DFT results

- VInCsO4 [#44]: PBE+U lattice parameter a 5.976 Å, b-axis length 9.562 Å, cell length c 10.68 Å
- InGa3O6 [R3], -1.5% uniaxial strain along [0001]: DFT (PBEsol) lattice parameter a 5.154 Å, cell length c 13.49 Å, crystallographic density Dx 6.740 g/cm3, average nearest-neighbor distance ⟨dNN⟩ 1.953 Å, smallest first-neighbour distance of oxygen 1.927 Å, longest O bond length in the first coordination shell 2.265 Å
- SnGd2Si2 [#127]: PBE+U lattice parameter a 7.335 Å, cell length c 4.242 Å
- ordered Ga0.5Al0.5P [#160]: DFT (PBE) lattice parameter a 3.896 Å, cell length c 19.08 Å, crystallographic density Dx 3.151 g/cm3, average nearest-neighbor distance ⟨dNN⟩ 2.384 Å
- In3BP4 [#215], at 0.5 GPa: DFT (PBEsol) lattice parameter a 5.522 Å, crystallographic density Dx 4.725 g/cm3, average nearest-neighbor distance ⟨dNN⟩ 2.225 Å, smallest first-neighbour distance of phosphorus 2.042 Å, longest P bond length in the first coordination shell 2.042 Å, ΔV/V0 -0.591 %
- BiLaO3 [#161]: DFT (PBEsol) lattice parameter a 6.235 Å, cell length c 14.83 Å, crystallographic density Dx 7.902 g/cm3, average nearest-neighbor distance ⟨dNN⟩ 2.287 Å, smallest first-neighbour distance of lanthanum 2.369 Å, longest La bond length in the first coordination shell 2.485 Å
- ZnP2O6 [#9], -1% biaxial strain in the (001) plane: DFT (PBEsol) lattice parameter a 7.603 Å, b-axis length 7.588 Å, cell length c 16.54 Å, crystallographic density Dx 3.112 g/cm3, average nearest-neighbor distance ⟨dNN⟩ 1.562 Å, smallest first-neighbour distance of oxygen 1.487 Å; vs experimental value: ZnP2O6 (Cc): a = 7.635, b = 7.608, c = 16.335 Å (single crystal, 293 K, single-crystal X-ray diffraction, on the paper's own axes); unstrained ZnP2O6 (amorphous): density = 2.88 g/cm³ (melt-quenched glass)
- Au4BeS6 [#166]: DFT (PBE) lattice parameter a 7.529 Å, cell length c 15.97 Å, crystallographic density Dx 6.287 g/cm3, average nearest-neighbor distance ⟨dNN⟩ 2.403 Å